Simulation summary

| compound | space group | case | method | remark | result | measured |
|---|---|---|---|---|---|---|
| V5S8 | C2/m | Mo_V center (site 2 of 3), 1 in 10 | r2SCAN | doubtful | lattice parameter along the a axis 11.41 Å; cell length b 6.762 Å; lattice parameter c 8.018 Å; mean distance between the dopant and its 9 nearest neighbours 2.583 Å | - |
| In7Te10 | R32 | Fe_In center (site 1 of 3), 1 in 14 | PBEsol | doubtful | substitution energy E_sub 2.03 eV | - |
| Zr2RuGa3 | P63/mmc | (10-10) surface, 9.0 Å film | vdW-DF3-opt2 | - | electron work function 3.90 eV | - |
| Cd5ZnS5Se | Cm | neutral Va_Cd center (site 2 of 5), 36-atom cell, from the pure elements | r2SCAN+D4 | - | energy of formation 4.48 eV | - |
| VMn2Co (110) surface | Fm-3m | 8.0 Å film | PBEsol | doubtful | electron work function 4.85 eV | - |
| Ti9VSi6 | P312 | neutral Ti interstitial, 32-atom cell | PBEsol | - | electronic density of states near the Fermi level (within about 0.4 eV) 0.714 states/eV per atom | - |
| Zr6BiSb | Pm-3 | - | PBEsol | - | electronic density of states near the Fermi level (within about 0.4 eV) 1.313 states/eV per atom | - |
| LaRuZn (10-10) surface | P-62m | 6.0 Å film | HSE06 | - | calculated band gap 0.00 eV | - |
| Mg3RuO6 | R-3 | Os_Ru center (site 2 of 2), 1 in 4 | r2SCAN | - | electronic density of states near the Fermi level (within about 0.4 eV) 0.207 states/eV per atom; spin polarization ratio near the Fermi energy 91.18 %; net spin magnetization integrated over the cell 8 Bohr magnetons; maximum spin magnetic moment on a single atom 1.665 Bohr magnetons | - |
| B2 PdIn | - | Sn_Pd center, 1 in 16 | r2SCAN+rVV10 | - | electronic density of states near the Fermi level (within about 0.4 eV) 0.309 states/eV per atom | - |
| NbCr2 | I41/amd | - | PBEsol | - | volume 13.5 Å^3/atom | NbCr2 (Fd-3m): volume 14.13 Å³/atom (diffraction) |
| InGaNAs (010) surface | Cm | 7.4 Å film | HSE12s | doubtful: this k-mesh is coarse for a metal | E_vac − E_CBM 4.29 eV | - |
| LaSi | - | (001) film, about 12 Å thick, with Zr for the outermost La | r2SCAN | - | electronic density of states near the Fermi level (within about 0.2 eV) 0.915 states/eV per atom | - |
| Ga2PAs | P-4m2 | neutral Ga_As center, 32-atom cell, from the pure elements | PBEsol | doubtful | energy of formation 1.82 eV | - |
| PbSe (10-10) surface | P63/mmc | 3.6 Å film | r2SCAN+rVV10 | - | electron work function 4.39 eV | - |
| Sr3CaS4 (110) surface | P4/mmm | 14.7 Å film | r2SCAN | - | surface formation energy 0.45 J m-2 | - |
| Cd7ZnSe5Te3 | Pm | P_Se center (site 2 of 5), 1 in 10 | MACE-MPA-0 (machine-learned potential) | - | substitution energy E_sub 1.18 eV | - |
| SnGe2C | P-6m2 | neutral Va_Ge center (next to 4 Ge), 32-atom cell, from the pure elements | r2SCAN | - | energy of formation 1.56 eV | - |
| kesterite Cu2ZnGeS4 | I-4 | Mn_Zn center, 1 in 5 | r2SCAN | - | lattice parameter along the a axis 5.310 Å; lattice parameter c 10.57 Å; mean distance between the dopant and its 4 nearest neighbours 2.384 Å; lattice volume change on a per-atom basis 0.511 % | - |
| W4Te3S5 | Cm | - | HSE06 | - | calculated band gap 1.21 eV | - |
| La4PbGeI4 | C2/m | - | MACE-MPA-0+D3(BJ) (machine-learned potential) | - | G_Hill 12.51 GPa; E_VRH 32.30 GPa; Γ-point frequency of the computational cell's topmost phonon branch 156.8 1/cm; ΔH_mix relative to La2PbI2 (R-3m) and La2GeI2 (R-3m) 2.484 meV per atom; VRH Poisson's ratio 0.291 | - |
| Mg2Ga | R32 | neutral Va_Mg center (next to 4 Ga and 8 Mg), 24-atom cell | HSE06 | - | electronic density of states near the Fermi level (within about 0.4 eV) 0.330 states/eV per atom | - |
| HfZrTi4N6 | P3m1 | neutral Va_Zr center, 48-atom cell | HSE06 | - | electronic density of states near the Fermi level (within about 0.4 eV) 0.302 states/eV per atom | - |
| scheelite SrWO4 | I41/a | Lu substituting for Sr, 25% Lu | r2SCAN | - | net spin magnetization integrated over the cell 1 Bohr magnetons | - |
| Mg8Au3Sn2 | Cmmm | - | PBEsol | without LO-TO splitting | top zone-centre optical mode 274 1/cm | - |
| LaZnAl (110) surface | C2/m | 15.8 Å film | BLYP | - | electronic density of states near the Fermi level (within about 0.2 eV) 0.646 states/eV per atom | - |
| Y4ScSe7 | Cm | neutral Va_Y center (site 1 of 4), 36-atom cell, from the pure elements | PBEsol | - | energy of formation 3.80 eV | - |
| YHBrI | - | neutral Va_H center in a sheet, 36-atom cell | HISS | doubtful | E_vac − E_CBM 3.02 eV | - |
| Ta2Re3W2 | Cm | - | vdW-DF-cx | doubtful: it includes the strain energy of another functional's geometry | ΔH_mix relative to Ta2W5 (C2/m) and Ta2Re5 (C2/m) -43.12 meV per atom | - |
| Pd6Sb2P | P-62m | (10-10) surface, 12.0 Å film | optB88-vdW | - | electron work function 4.83 eV | - |
| Mg3HfTi2N6 | C2/m | Si_N center (site 2 of 2), 1 in 18 | DSH | - | calculated largest energy gap near the Fermi level 0.331 eV; calculated highest occupied to lowest unoccupied eigenvalue gap 0.000 eV; net spin magnetization integrated over the cell 1 Bohr magnetons; maximum spin magnetic moment on a single atom 0.243 Bohr magnetons | - |
| Cd3HgTe4 | Amm2 | As_Te center (next to 4 Cd), 1 in 16 | HSE06 | doubtful: the run may have ended in a false, metastable or unconverged electronic or spin state | calculated largest energy gap near the Fermi level 0.919 eV; calculated highest occupied to lowest unoccupied eigenvalue gap 0.000 eV | Cd0.75Hg0.25Te (alloy, F-43m): optical gap 1.15 eV (film, electrodeposited as x = 0.72, annealed at 300 C with Hg loss, optical absorption) |